Formula; Symmetry; Case; experiment; Method; Remark; Result
Zr3AlS; Cmcm; -; -; r2SCAN meta-GGA; -; cell volume per atom 20.2 Å^3/atom
Ag4AuIn3; P2/m; -; -; PET-OMat-S (machine-learned potential); -; cell volume per atom 20.0 Å^3/atom
Pb5HgSeTe5; P3m1; -; -; DFT (PBEsol); -; direction-averaged hole mass mh (harmonic mean) 0.417 m0
Ca2PdAu3Cd2; P3m1; with the lattice vectors of Ca2PdAu3In2; -; HSEsol+SOC; -; density of states N(E) averaged over approximately EF ± 0.2 eV 0.380 states/eV per atom
Cu2GeSe3; Cc; -; formation enthalpy -173.9 kJ/mol (powder, 298 K, EMF with a solid Cu+ electrolyte); vdW-DF2; -; formation energy -0.27 eV atom⁻¹
LuNi2TaO6; R3; -; -; PBEsol+U; -; magnetization M 0.00 μ_B/atom
FePd3B4; Pmm2; -; -; DFT (PBEsol); -; "ρ 9.103 g/cm³; avg. NN distance rNN 2.019 Å; a 3.078 Å; b lattice parameter 3.209 Å; c-axis length 7.727 Å; average of the 7 shortest interatomic distances from the Pd site 2.321 Å"
ordered Mg0.4Hg0.6Te; I-4m2; (001)-plane biaxial strain: +0.8%; -; DFT (PBEsol); -; calculated minimum vertical band gap 0.287 eV
K2ScTlCl6; R3; ordered, space group R3, 20% unlike pairs; -; PET-OMat-S (machine-learned potential); -; cell volume per atom 32.6 Å^3/atom
Lu3Cu3SeS5; P31m; sheared by +4.5% between the [1-100] and [11-20] axes; -; r2SCAN+D4; doubtful; electron effective mass m* 0.66 m0
ordered Mg0.4Cd0.2Zn0.4Te; I-4m2; -; -; PBEsol+D3(BJ); -; direction-averaged hole mass mh (harmonic mean) 0.287 m0
La2ZnPtO6; C2/m; -; -; MACE-MPA-0 (machine-learned potential); -; Debye temperature ΘD from the average sound velocity 281.2 K
TaSnSe2; P63/mmc; -; -; BEEF-vdW; -; formation energy -0.59 eV atom⁻¹
ZrCrAl6; P4/mmm; -; -; DFT-LDA; -; cell volume per atom 15.3 Å^3/atom
Fe2Pt; P-3m1; under 10 GPa pressure; -; PET-OMat-S (machine-learned potential); -; cell volume per atom 12.3 Å^3/atom
ordered GeS0.4Se0.2Te0.4; C2/m; -; -; OFR2; -; calculated bandgap 0.22 eV
V5CuFe4; P4/mmm; -; -; DFT (PBEsol); -; formation energy -0.08 eV atom⁻¹
scheelite lutetium vanadate; -; -; LuVO4 (I41/amd): volume 12.80 Å³/atom (298 K, diffraction); DFT (PBEsol); -; cell volume per atom 11.2 Å^3/atom
CoFeBi2O8; Cmmm; -; -; WC; -; "density of states N(E) averaged over approximately EF ± 0.4 eV 0.449 states/eV per atom; spin polarisation in the vicinity of the Fermi level -51.60 %"
Cs2PoI6; Fm-3m; -; volume 45.52 Å³/atom (diffraction); PET-MAD-S 1.6 (machine-learned potential); -; cell volume per atom 47.4 Å^3/atom
KAg3HgC6N6; P312; -; -; HLE16; -; direction-averaged hole mass mh (harmonic mean) 1.635 m0
SeO3; P-421c; -; -; HSE06+D3(BJ); -; "calculated minimum vertical band gap 4.362 eV; median photon energy hν for optical transitions 9.818 eV"
Sc5Ag4Al; P4/mmm; -; -; DFT (PBEsol); -; formation energy -0.33 eV atom⁻¹
Ca2LaPt2PdSn3; Amm2; -; -; r2SCAN meta-GGA; -; formation energy -0.98 eV atom⁻¹